DFT results

Crystal  expt.  Theory  Elastic stiffness c12 [GPa]  Elastic stiffness c44 [GPa]  Maximum local spin moment [μ_B]  Isotropic Poisson ratio (VRH)  Longitudinal sound velocity v_l (polycrystalline) [km/s]  Polycrystalline transverse sound velocity [km/s]
face-centered cubic nickel  C12 147 GPa (single crystal, bulk value, ultrasonic), C44 124.7 GPa (single crystal, 293 K, adiabatic), ordered moment 0.62 μB (for Ni, neutron scattering), Poisson's ratio 0.3 (fcc), longitudinal speed of sound 5814 m/s (293 K, unmagnetized, hard), transverse speed of sound 2960 m/s (from measured elastic properties)  DFT (PBEsol)  184.3  148.7  0.604  0.296  6.294  3.386
fcc cobalt  C12 160 GPa (298 K), C44 92 GPa (298 K), Poisson's ratio 0.337 (β (fcc), 298 K); Co (P63/mmc): longitudinal speed of sound 5.73 km/s (polycrystal), transverse speed of sound 3000 m/s; Co (cubic close-packed (fcc), nanocrystalline, Fm-3m): ordered moment 1.8 μB (film, 21.6 nm, for Co, 300 K, SQUID magnetometry)  revPBE  154.4  127.2  1.703  0.300  5.862  3.134